Simulation summary

RbKO (space group F4̄3m) was studied in DFT-PBEsol, where its enthalpy of formation equals -1.0 eV/atom. Within DFT-r2SCAN, CaSiF6 (space group R-3) is found to have an ε_∞ of 1.88, a minimum optical phonon frequency at q = 0 of 80 cm^-1 and a highest Γ-point phonon frequency including LO–TO splitting of 847 cm^-1. Ti₂AlB₂ (space group Cmmm) was studied in PBEsol, at 300 K with vibrations, where its finite-temperature volume V at 300 K (DFT-PBEsol, vibrations included) equals 11.28 Å3/atom. PbSeO4 (space group P21/c) was studied in DFT-HSE06, where its theoretical bandgap energy equals 5.0 eV. Measurements on it find a band gap of 4.3 eV (powder, diffuse reflectance). La₂O₂(CN₂) (lanthanum dioxymonocyanamide) (space group Fmm2) was studied in DFT-r2SCAN, where its enthalpy of formation equals -2.3 eV/atom. Cu₅Al (space group P6̄2m) was studied in phonons alone in PBEsol, at 300 K, where its electron mean free path λ (300 K) equals 24.1 nm. Nb₂VN₃ (space group P6̄2m) was studied in DFT-r2SCAN, where its enthalpy of formation equals -1.3 eV/atom. Within r²SCAN+rVV10, TlIn₅S₆ (space group P2₁/m) is found to have an enthalpy of formation of -0.7 eV/atom.